| compound | space group | functional | volume [Å³ per atom] | observed |
|---|---|---|---|---|
| rhombohedral YTh7C | R3m | DFT (r2SCAN) | 29.8 | - |
| 1T-tantalum ditelluride | P-3m1 | r2SCAN+rVV10 | 27.3 | TaTe2 (C2/m): volume 26.32 Å³/atom (diffraction) |
| Ca3SbN | Pm-3m | r2SCAN+rVV10 | 22.5 | volume 22.87 Å³/atom (diffraction) |
| monoclinic SrBON | P2_1/c | DFT (r2SCAN) | 12.8 | volume 12.76 Å³/atom (diffraction) |
| monoclinic Na2HfSe3 | C2/c | r2SCAN+rVV10 | 23.3 | - |
| cubic Cs2KBiF6 | Fm-3m | r2SCAN+rVV10 | 21.5 | volume 21.83 Å³/atom (diffraction) |
| tetragonal KPd2Cd2 | I4/mmm | DFT (r2SCAN) | 23.3 | - |
| tetragonal BaMg2PbSn | P4/nmm | r2SCAN+rVV10 | 29.4 | - |
| monoclinic LaO(IO3) | P2_1/c | r2SCAN+rVV10 | 15.4 | - |
| monoclinic antimony oxychloride | P2_1/c | r2SCAN+rVV10 | 22.4 | - |
| hexagonal YbPdPb | P-62m | DFT (r2SCAN) | 22.7 | - |
| orthorhombic Y3RhP | Cmcm | DFT (r2SCAN) | 24.9 | - |
| tetragonal Li5AgAs2 | P-4m2 | hybrid DFT (HSE06) | 14.8 | - |
| rhombohedral K2SrBe2H8 | R-3m | r2SCAN+rVV10 | 12.2 | - |
| KPd2Te3 | R-3m | r2SCAN+rVV10 | 29.2 | - |
| NdAuAs2 | I-4m2 | r2SCAN+rVV10 | 23.2 | - |